Simulation summary

crystal; symmetry; theory; volume [Å³/atom]; observed
Nb12RhSn3; Pmmm; r²SCAN; 18.2; -
Cd2SiTe4; I-4; vdW-DF3-opt2; 32.1; -
Y3Ni6Zn5; Immm; r²SCAN; 15.5; -
GaZr3N4; Pm-3m; r²SCAN; 11.8; -
Hf2CuGe4; Cmcm; r²SCAN; 16.8; volume 16.57 Å³/atom (diffraction)
TaAl; Cmmm; r²SCAN; 16.6; -
Ba2La2MgZr3O12; P1; r²SCAN; 14.1; -
BaSb2O6; P-31m; HSE; 15.8; volume 15.59 Å³/atom (294 K, diffraction)
SbTe2; P-3m1; vdW-DF3-opt2; 31.7; -
ErCu4Ge2; P42/mnm; r²SCAN; 14.9; -
Nb3TeI7; R3m; r²SCAN+rVV10; 32.8; -
Sr3ZnIn; Cmcm; r²SCAN; 36.4; -
Fe3Ni; P63/mmc; r²SCAN; 11.8; -
Li5ReN4; Pmmn; r²SCANh; 10.7; -
Lu2MnS4 thiospinel; -; r²SCAN; 23.1; volume 23.26 Å³/atom (diffraction)
ErMn2Si2; I4/mmm; r²SCAN; 15.5; -
RbSc(SeO3)2; P63mc; r²SCAN; 16.8; volume 16.57 Å³/atom (298 K, diffraction)
SrFeSbO6; P312; r²SCAN; 13.5; -
rhombohedral graphite (C); R-3m; r²SCAN+rVV10; 8.7; volume 8.74 Å³/atom (diffraction)
VZn2; Cmmm; r²SCAN+rVV10; 13.8; -
RbCuHfSe3; P21/m; r²SCAN; 26.2; -
ZnAlSbTe; Pmn21; r²SCAN; 29.0; -
Sm2TlH2; I4/mmm; r²SCAN; 18.8; -
Lu3Sb2Se; P-3m1; r²SCAN; 26.0; -